Calculated properties

[PBEsol] Ni1 Sc3 in Cmcm, #63, -1.5% (001) biaxial strain: density of states within about 0.2 eV of the Fermi level = 1.445 states/eV per atom, energy relative to the unstrained cell = 2.788 meV/atom, mean in-plane stress, positive in tension = -1.740 GPa
[HSE06+D3(BJ)] C5H5BO4 in P2_1/c, #14, +1.2% (001) biaxial strain: volume = 10.1 Å³ per atom; vs observed: unstrained C5H5BO4 (P21/c): volume = 9.85 Å³/atom (100 K, diffraction)
[AM05] Au1 O2 Y1 in P6_3/mmc, #194, uniaxial [11-20] strain of +1.5%: hole mass (harmonic mean over directions) = 0.795 m_e
[PET-MAD-S 1.6 (machine-learned potential)] Cd5S2SeTe2 in R-3m (remark: without LO-TO splitting): highest zone-center phonon = 245 cm⁻¹
[HSE06] Al2 Fe1 Ir2 Mn1 Nb2 in P-4m2, #115, -0.75% (001) biaxial strain: density of states within about 0.2 eV of the Fermi level = 0.121 states/eV per atom, spin polarisation near the Fermi level = 86.83 %, largest spin moment on one atom = 1.880 μB
[PBEsol] SrPd3Li2 in P6/mmm (remark: without LO-TO splitting): highest zone-center phonon = 466 cm⁻¹
[r²SCAN] Sr2CN2H2 in P-3m1: volume = 17.0 Å³ per atom
[PBEsol] Ag1 H3 K1 in I4/mmm, #139: shear modulus (Hill average) = 15.44 GPa, Young's modulus (Hill average) = 36.58 GPa, elastic constant C11 = 56.19 GPa, elastic constant C12 = 5.24 GPa, elastic constant C13 = 7.78 GPa, elastic constant C33 = 27.86 GPa
[vdW-DF2] P2 Te3 in C2/m, #12 (remark: without LO-TO splitting): highest zone-center phonon = 247 cm⁻¹
[DD-r2SCANH] Ge1 Li2 Ra1 Se4 in I-42m, #121, uniaxial [100] strain of -0.8%: calculated band gap = 2.95 eV
[HSE06] Au1 Co1 Na2 O4 in Pm, #6, at p = 8 GPa: largest spin moment on one atom = 1.757 μB
[SevenNet-l3i5 (machine-learned potential)] Cl6 In1 Pb1 Sc1 in P312, #149 (remark: without LO-TO splitting): highest zone-center phonon = 241 cm⁻¹
[HSE06] Cd1 Se1 Te1 Zn1 in R3m, #160: calculated band gap = 0.84 eV
[PBEsol] C2 N1 Y6 in C2/m, #12, +1.5% (010) biaxial strain: volume = 22.0 Å³ per atom
[MACE-MPA-0 (machine-learned potential)] Al4 Fe5 Ge1 in P4/mmm, #123: volume = 11.7 Å³ per atom
[PBEsol+DMFT] CoNi2Al3 in P-3m1: largest lasting moment of a d shell in the paramagnet = 0.312 μB, largest instantaneous moment of a d shell = 1.333 μB, mass enhancement of the quasiparticles = 1.400
[PBEsol] B1 Ce1 Ir3 in Pm-3m, #221: lowest optical phonon at the zone centre (negative if imaginary) = 46.01 cm⁻¹
[HSE06] Ge1 Si1 in P3m1, #156: volume = 21.3 Å³ per atom
[PBEsol] Ba4 Br1 P1 Te2 in I4/mmm, #139: calculated band gap = 0.72 eV
[PBEsol] vanadium(III) bromide (VBr3), sheet, using the VCl3 cell parameters: magnetic moment = 0.50 μB per atom
[r²SCAN] Co1 Cu1 Pt4 Ru2 in P4/mmm, #123: calculated band gap = 0.00 eV
[PBEsol] Fe1 In5 Pd4 in P4/mmm, #123: volume = 16.8 Å³ per atom
[LDA] Ge1 Pb4 Sn1 in P3m1, #156: volume = 33.9 Å³ per atom
[PET-OMat-S (machine-learned potential)] Au1 Pd2 Te6 in P-31m, #162: volume = 25.7 Å³ per atom
[PET-OMat-S (machine-learned potential)] MgCu2-type HoAl2, uniaxial [001] strain of +3.6% (remark: not the ground state): energy relative to the unstrained cell = 11.72 meV/atom, uniaxial stress, positive in tension = 5.012 GPa
[PBEsol] Co2 W1 in Fd-3m, #227, ferromagnetically ordered: volume = 11.6 Å³ per atom
[rev-vdW-DF2] α-As2Te3 in C2/m: electron effective mass = 0.17 electron masses; vs observed: electron mass = 0.36 m_e (300 K)
[r2SCAN+rVV10] Sb4 Si1 Te7 in P-3m1, #164, (0001) plane strained biaxially by +2.4%, remaining dimensions unchanged: calculated band gap = 0.36 eV
[r²SCAN] CaCuAs in I41md: formation energy = -0.88 eV per atom
[N12] Co1 Ni3 Pd2 in P3m1, #156, using the CoNi3Cu2 cell parameters: magnetic moment = 0.61 μB per atom
[HSE06] N2 Sc3 Sn2 Ti1 in P3m1, #156: density of states within about 0.2 eV of the Fermi level = 0.309 states/eV per atom
[HSE06] Cs2LiCoC6N6 in Fm-3m: formation energy = -0.22 eV per atom